[r2SCAN meta-GGA] In3GaN4 [Pm]: smallest first-neighbour distance of gallium = 1.951 Å, maximum distance from Ga to its first-shell neighbors = 2.037 Å
[DFT-LDA] Ga2AlN3 [Immm], -3% uniaxial strain along [100], other dimensions held: energy relative to the unstrained structure = 14.51 meV atom⁻¹, σ (uniaxial, tension positive) = -18.04 GPa
[AM05] Fe [Fm-3m]: bulk modulus B = 317 GPa [measured: Fe (bcc, Im-3m): bulk modulus 160 GPa]
[DFT (PBEsol)] barium titanium hafnium oxide BaTi2HfO6 [R32, No. 155], under 9 GPa: net spin moment = 0.10 Bohr magnetons per atom
[WC] Zn5SSe4 [R3m, No. 160]: calculated VBM–CBM gap = 1.43 eV [measured: ZnS0.2Se0.8 (P63mc): band gap 2.84 eV (nanostructure, UV-vis absorption edge)]
[DFT (PBE)] full-Heusler AlFe2Nb, +0.75% equibiaxial strain in (001) (remark: without LO-TO splitting): highest-frequency Γ mode without LO–TO splitting = 334 cm^-1
[DFT (PBEsol)] Mg2HgO3 [Immm] (remark: doubtful: it includes the strain energy of another functional's geometry): formation energy = -1.98 eV atom⁻¹
[PET-OMat-S (machine-learned potential)] hafnium titanium silicide HfTi3Si8 [Amm2, No. 38], -3% equibiaxial strain in (100): energy relative to the unstrained structure = 19.99 meV atom⁻¹, mean in-plane stress σ∥ (positive = tensile) = -7.540 GPa
[WC] Sn5S3Se2 [R-3m, No. 166]: volume = 25.4 Å³/atom
[DFT (PBE)] MgCdCu2O4 [Pm], +2.4% shear strain between [010] and [100]: calculated VBM–CBM gap = 0.00 eV
[r²SCAN+D3(BJ)] Al2PSb [P-4m2]: volume = 24.3 Å³/atom
[GFN1-xTB (tight binding)] indium phosphide InP, +1% equibiaxial strain in (001): energy relative to the unstrained structure = 1.263 meV atom⁻¹, mean in-plane stress σ∥ (positive = tensile) = 0.760 GPa
[DFT (PBEsol)] Mg2Cd3S4Te [I-4m2]: bulk modulus B = 55 GPa
[DFT (PBEsol)] yttrium aluminum oxide YAlO3 [R32, No. 155], uniaxial strain ε = -1.2% along [1-100]: calculated VBM–CBM gap = 4.21 eV
[DFT (PBEsol)] Ni3PtSiGe3 [Pm, No. 6], +0.8% equibiaxial strain in (001): maximum distance from Ni to its first-shell neighbors = 2.871 Å, lattice strain Δd/d0 of the (001) planes = -0.856 %
[DFT (PBEsol)] GeSiO4 [Cmmm], -1.2% uniaxial strain along [001]: volume = 8.6 Å³/atom
[DFT-LDA] Ag5NiSn2 intermetallic [Pmm2, No. 25], ε = +2% along [100], all other strain components zero: calculated VBM–CBM gap = 0.00 eV
[DFT (PBE)] Hf2N2O [Cmc21] (remark: doubtful): orientationally averaged effective hole mass (harmonic average) = 1.957 m0
[DFT (PBE)] Fe7Ni intermetallic [Im-3m, No. 229], -0.8% equibiaxial strain in (111): net spin moment = 2.23 Bohr magnetons per atom
[r2SCAN meta-GGA] hafnium cobalt nickel silicide HfCoNiSi2 [I-4m2, No. 119]: net spin moment = 0.22 Bohr magnetons per atom
[PBEsol0] lead titanium oxide PbTiO3 [R3m, No. 160], uniaxial strain ε = +1% along [0001]: calculated VBM–CBM gap = 4.04 eV
[DFT (PBE)] Pt2GeSi [Pmm2, No. 25], in the Ni2GeSi lattice: ⟨dNN⟩ = 2.383 Å, average Pt-site bond length (8 nearest neighbors) = 2.448 Å
[r2SCAN meta-GGA] gallium indium oxide GaInO3 [R32, No. 155], uniaxial strain ε = -1.5% along [0001]: me* = 0.21 m0
[rSCAN] FeCoPtNi intermetallic [Pmmm, No. 47]: average DOS within approximately ±0.2 eV of the Fermi level = 0.486 states/eV per atom, spin polarization ratio near the Fermi energy = -39.91 %, highest spin magnetic moment among all atomic sites = 3.120 μB
[PBE+D3(BJ)] WSeS [P-3m1, No. 164], uniaxial strain ε = +1.2% along [1-100]: me* = 0.43 m0
[DFT (PBE)] niobium selenide Nb2Se5 [I4/mmm, No. 139]: calculated VBM–CBM gap = 0.00 eV
[Tersoff (force field)] SiGe [Ama2, No. 40], uniaxial strain ε = +2% along [010]: energy relative to the unstrained structure = 2.800 meV atom⁻¹, σ (uniaxial, tension positive) = 2.129 GPa
[LAK] InGaAs2 [R-3m], on the lattice of InGaSb2 (remark: doubtful): average electron speed at the Fermi level = 6.417 10⁵ m/s
[DFT (PBE)] erbium cobalt boride Er3Co11B4 [P6/mmm, No. 191]: volume = 11.7 Å³/atom
[SevenNet-0 (machine-learned potential)] Mg2Co3O5 [I-4m2]: lowest ω_opt(Γ) (< 0 if imaginary) = 80.76 cm^-1
[SevenNet-0 (machine-learned potential)] lanthanum gallium aluminum oxide La2GaAlO6 [C2/m, No. 12]: lowest ω_opt(Γ) (< 0 if imaginary) = 46.81 cm^-1
[r2SCAN meta-GGA] HfZrO4 [Pmmn], -1.5% biaxial strain in the (001) plane: energy relative to the unstrained structure = 10.08 meV atom⁻¹, mean in-plane stress σ∥ (positive = tensile) = -9.511 GPa